Within PET-MAD-S 1.6 (machine-learned potential), triclinic Cd6Se2TeS3 in P1, #1 is found to have a lowest zone-center optical phonon frequency (negative if imaginary) of 34.96 cm-1.
Within r²SCAN, tetragonal ZnPd6Mo in P4/mmm, #123 is found to have a lowest zone-center optical phonon frequency (negative if imaginary) of 102.3 cm-1.
Within PBEsol, cubic ordered Ta0.5Nb0.5Mo in F-43m, #216 is found to have a lowest zone-center optical phonon frequency (negative if imaginary) of 187.9 cm-1, an electron-phonon coupling strength λ of 0.304 and an electronic mean free path at room temperature of 13.29 nm.
monoclinic Zn3HgBeS3Te2 in Cm, #8 was studied in MACE-MPA-0+D3(BJ) (machine-learned potential), where its lowest zone-center optical phonon frequency (negative if imaginary) equals 30.14 cm-1.
Within PET-MAD-S 1.6 (machine-learned potential), trigonal Zn2SrBaSiGe in P3m1, #156 is found to have a lowest zone-center optical phonon frequency (negative if imaginary) of 75.91 cm-1.
Within SOGGA11, hexagonal Cu2Ti in P6/mmm, #191 is found to have a lowest zone-center optical phonon frequency (negative if imaginary) of 60.54 cm-1.
When SnZnP2 (I-42d) is measured, the thermal conductivity is 4.2 W/(m K) (polycrystal, 300 K, flash thermal diffusivity). Within PBEsol, tetragonal SnZnP2 in P-4m2, #115 is found to have a lowest zone-center optical phonon frequency (negative if imaginary) of 79.44 cm-1, an average κ_L at room temperature of 48.75 W/m·K, a κ_L (⊥ c, 300 K) of 51.24 W/m·K, a c-axis lattice thermal conductivity at room temperature of 43.76 W/m·K and an orientation-averaged phonon thermal conductivity at room temperature for isotopically pure material of 58.12 W/m·K.
Within LDA, B2 RuTi in Pm-3m, #221 (shear strain of +2.25% between the [001] and [110] directions) is found to have a lowest zone-center optical phonon frequency (negative if imaginary) of 228.8 cm-1.